## C30H20 [P-1], at 2 GPa
AK13 results
computed smallest direct gap: 1.628 eV

## Al5In2As4P3 [R3m], pressure: 1 GPa
MS1 results
computed smallest direct gap: 1.556 eV

## RbCl3 [R-3m]
r²SCAN results
computed smallest direct gap: 3.144 eV

## C24H18N6 [P-1], +1.2% biaxial strain in the (010) plane
HSE06+D3 results
computed smallest direct gap: 0.625 eV

## silver orthothiophosphate [Pmn21]
GGA-PBEsol results
computed smallest direct gap: 1.024 eV
measured: optical gap 2.43 eV (at room temperature, by diffuse reflectance)

## ZnBa2SeO6 [Fm-3m]
HSE results
computed smallest direct gap: 1.459 eV

## PtN2O2 [R-3m], -2.4% uniaxial strain along [1-100]
rev-vdW-DF2 results
computed smallest direct gap: 2.060 eV

## SnRhTiLi [F-43m]
M06-SX results
computed smallest direct gap: 2.341 eV

## Sc2Se2Te [R3m]
HSE results
computed smallest direct gap: 1.927 eV

## MgAu2SiSeTe3 [P1]
EV93 results
computed smallest direct gap: 1.233 eV

## HgAgLiSiS4 [Pc]
GGA-PBEsol results
computed smallest direct gap: 1.283 eV

## Mg2GeO4 [I-42d], -1.5% biaxial strain in the (001) plane
DD-r²SCANH results
computed smallest direct gap: 7.044 eV
measured: Mg2GeO4 (spinel, Fd-3m): optical gap 5.1 eV (film, spectroscopic ellipsometry)